Task: estimate the HSE06@PBE result for SnO$_{2}$ (tin dioxide) (space group Fddd).
Answer: calculated E$_{g}$ (direct) 3.785 eV
As measured, SnO2 (rutile, P42/mnm) has a band gap of 3.5 eV.

Task: estimate the PW91 result for alpha-gallium nitride.
Answer: volume 12.1 Å³/atom
Experiment gives GaN (P63mc) a volume of 11.52 Å³/atom (diffraction).

Q: What does PBEsol give for Li$_{2}$CeAs$_{2}$ (space group P$\bar{3}$m1) (remark: doubtful: it includes the strain energy of another functional's geometry)?
A: The E$_{f}$ is -0.94 eV/atom.

Task: estimate the PET-OMat-S (machine-learned potential) result for 1T-hafnium diselenide (space group P$\bar{3}$m1) (remark: doubtful: it includes the strain energy of another functional's geometry).
Answer: E$_{f}$ -1.32 eV/atom

Q: What does PET-MAD-S 1.6+D3(BJ) (machine-learned potential) give for Al$_{2}$O$_{3}$ (aluminum oxide) (space group R3m)?
A: The volume is 9.0 Å³/atom.
Experimentally, Al2O3 (R-3c) has a volume of 8.47 Å³/atom (diffraction).

Q: What does PBE give for CsNaF2 (space group P4/mmm)?
A: The volume is 23.4 Å³/atom.

Q: What does PBEsol give for rock-salt zirconium carbide (space group Fm$\bar{3}$m) (+4.5% uniaxial strain along [001])?
A: The D(E) averaged from about 0.2 eV below to about 0.2 eV above E$_{F}$ is 0.158 states/eV per atom and the average electron speed at the Fermi level is 5.506 10⁵ m/s.

Q: What does MACE-MPA-0 (machine-learned potential) give for NaLaZr$_{2}$O$_{6}$ (space group I$\bar{4}$2m) (remark: without LO-TO splitting)?
A: The highest-frequency Γ mode without LO–TO splitting is 754 1/cm.

Q: What does SevenNet-0 (machine-learned potential) give for Cs2IBr (space group Fm-3m) (+1.6% biaxial strain in the (001) plane) (remark: without LO-TO splitting)?
A: The highest-frequency Γ mode without LO–TO splitting is 62 1/cm.

Q: What does PBEsol give for zinc-blende magnesium selenide (space group F$\bar{4}$3m)?
A: The theoretical density is 3.271 g cm⁻³, the mean nearest-neighbour (NN) spacing is 2.573 angstrom, the a is 5.941 angstrom and the mean distance between the magnesium site and the 4 closest atoms is 2.573 angstrom.
In the lab, MgSe (rock salt, Fm-3m) shows a density of 4.21 g/cm³.

Q: What does AM05 give for vysotskite (palladium sulfide)?
A: The calculated bandgap energy is 0.00 eV.
In the lab, it shows an optical gap of 1.6 eV (at an unstated temperature).

Task: estimate the PBE0 result for macedonite (PTO) (+1.5% biaxial strain in the (100) plane, other dimensions held).
Answer: calculated bandgap energy 3.65 eV